crystal & symmetry & case & method & remark & result & experimental value \\
\hline
CdSr2O3 & C2/c & - & DFT-r2SCAN & doubtful & directional harmonic mean hole mass ⟨1/mh*⟩⁻¹ 1.664 m_e & - \\
Ti4N5 & I4/m & - & LAK & - & computed Eg 0.00 eV & - \\
tetragonal YAgF₄ & P4/mmm & - & RS-DDH & - & strong-absorption edge at α = 10 × 10⁴ cm⁻¹ 9.544 eV; spectral reflectance at 589 nm 3.799 %; real refractive index (589 nm) 1.484; 589 nm extinction coefficient 0.000; real refractive index (193 nm) 1.568; 193 nm extinction coefficient 0.000 & - \\
Ag2TaNbO6 & R3 & - & MACE-MPA-0 (machine-learned potential) & - & bulk modulus 123 GPa & - \\
tetragonal FeRhCaGe₂ & I4̄m2 & - & DFT-r2SCAN & doubtful & E_f -0.54 eV/atom & - \\
CaMnRuGe2 & I-4m2 & spins parallel & TM & - & magnetization M 0.54 Bohr magnetons per atom & - \\
B2 YZn & - & - & DFT-r2SCAN & - & D(E) averaged from about 0.2 eV below to about 0.2 eV above EF 0.902 states/eV per atom; mean Fermi velocity ⟨vF⟩ 3.861 10⁵ m/s; G_VRH 38.82 GPa; Hill-averaged Young's modulus 97.28 GPa; C11 101.0 GPa; C12 47.94 GPa & C11 = 94 GPa, C12 = 46.5 GPa (single crystal, single-crystal measurement) \\
tetragonal In₂Cu₂NiAuTi₂ & P4̄m2 & - & DFT-HSE06 & - & E_f -0.27 eV/atom & - \\
triclinic Sb₃As₅O₁₄ & P1̄ & - & DFT-r2SCAN & - & directional harmonic mean hole mass ⟨1/mh*⟩⁻¹ 1.639 m_e & - \\
Ti3S3Se2Te & P3m1 & - & rev-vdW-DF2 & - & V/N 21.0 Å^3/atom & - \\
A15 PdV₃ & Pm3̄n & uniaxial strain ∥ [111]: +1.5% & MEAM (force field) & - & V/N 14.4 Å^3/atom & unstrained PdV3 (Pm-3n): volume = 13.96 Å³/atom (diffraction) \\
orthorhombic ordered Hf₀.₂₅Zr₀.₅Ti₀.₂₅O₂ & C222 & - & GW (G0W0 from r2SCAN) & - & computed Eg 4.94 eV & - \\
hexagonal ordered Hg₀.₅Zn₀.₅S₀.₅Se₀.₅ & P6₃mc & - & BEEF-vdW & - & lowest Γ-point phonon frequency excluding acoustic modes (imaginary reported as negative) 22.93 cm⁻¹ & - \\
Ba2Ga3Al4Ge & P-4m2 & +3% biaxial strain in the (001) plane & DFT-PBEsol & - & V/N 22.9 Å^3/atom & - \\
V2Mn3Au & P63/mmc & - & DFT-HSE06 & - & D(E) averaged from about 0.4 eV below to about 0.4 eV above EF 0.636 states/eV per atom & - \\
monoclinic AlWO₄ & C2/m & +1.2% (001) biaxial strain & DFT-PBEsol & - & E_strained − E_unstrained 3.376 meV/atom; average in-plane stress (σxx + σyy)/2 (tensile > 0) 4.793 GPa & - \\
cubic AlCo₂Mo & Fm3̄m & 90° spin spiral & DFT (LDA) & - & magnetization M 0.00 Bohr magnetons per atom & - \\
hexagonal MgCaOS & P6₃mc & - & MACE-MPA-0 (machine-learned potential) & - & C44 37.57 GPa; Poisson's ratio (Voigt–Reuss–Hill average) 0.270; polycrystalline P-wave velocity 6.626 km/s; aggregate shear-wave velocity VS 3.720 km/s; elastic-constant Debye temperature TD 466.8 K & - \\
rhombohedral Ni₃PtBa₂ & R3̄m & ε = +2% along [0001], all other strain components zero & BEEF-vdW & - & computed Eg 0.00 eV & - \\
orthorhombic Co₂Y₂Mg₃ & Cmmm & - & DFT-HSE06 & - & bulk modulus 57 GPa & - \\
tetragonal Zn₄CuCaBaGe₃ & P4̄m2 & -3% (001) biaxial strain & DFT-HSE06 & - & D(E) averaged from about 0.4 eV below to about 0.4 eV above EF 0.242 states/eV per atom; E_strained − E_unstrained 12.16 meV/atom; average in-plane stress (σxx + σyy)/2 (tensile > 0) -3.545 GPa & - \\
monoclinic ordered CdSn₀.₅Ge₀.₅P₁.₅As₀.₅ & Pm & - & DFT-PBEsol & - & V/N 24.6 Å^3/atom & - \\
monoclinic Sb₃GaPAs₃ & Cm & - & PET-OMAD-S (machine-learned potential) & without LO-TO splitting & ω_max(Γ) 285 cm⁻¹ & - \\
trigonal PtPdMnO₆ & P3̄1m & - & r2SCAN+rVV10 & not the ground state & E_f -1.02 eV/atom & - \\
tetragonal AlFe₂Ti & P4/mmm & (100) in-plane biaxial strain of -2.25%, no out-of-plane cell relaxation & PBEsol+SOC & - & D(E) averaged from about 0.2 eV below to about 0.2 eV above EF 1.123 states/eV per atom; highest spin moment of any atom 0.245 Bohr magnetons; maximum absolute m_orb over all atomic sites 0.017 Bohr magnetons & - \\
AuAl2S3I & Cm & - & TASK & - & conduction-band effective mass 0.30 m_e & - \\
rhombohedral AlCu₂Sr₂ & R3̄m & (0001) in-plane biaxial strain of +2.4%, no out-of-plane cell relaxation & r2SCAN+SOC & - & D(E) averaged from about 0.2 eV below to about 0.2 eV above EF 0.646 states/eV per atom; E_strained − E_unstrained 11.88 meV/atom; average in-plane stress (σxx + σyy)/2 (tensile > 0) 2.545 GPa & - \\
tetragonal MnCs₂F₂Cl₄ & I4/mmm & - & DFT-r2SCAN & - & conduction-band effective mass 1.23 m_e & - \\
tetragonal AlGaPt₂Sr & I4̄m2 & - & MACE-MPA-0 (machine-learned potential) & without LO-TO splitting & ω_max(Γ) 241 cm⁻¹ & - \\
FePdSe4 & R-3 & - & DFT-PBEsol & - & V/N 17.3 Å^3/atom & - \\
rhombohedral AgCo₂Sb₄ & R3̄m & - & DFT-r2SCAN & - & E_f 0.07 eV/atom & - \\
CsVCl6 & F-43m & - & DFT-PBEsol & - & G_VRH 1.93 GPa; Hill-averaged Young's modulus 5.22 GPa; C11 7.49 GPa; C12 5.07 GPa; C44 2.64 GPa & - \\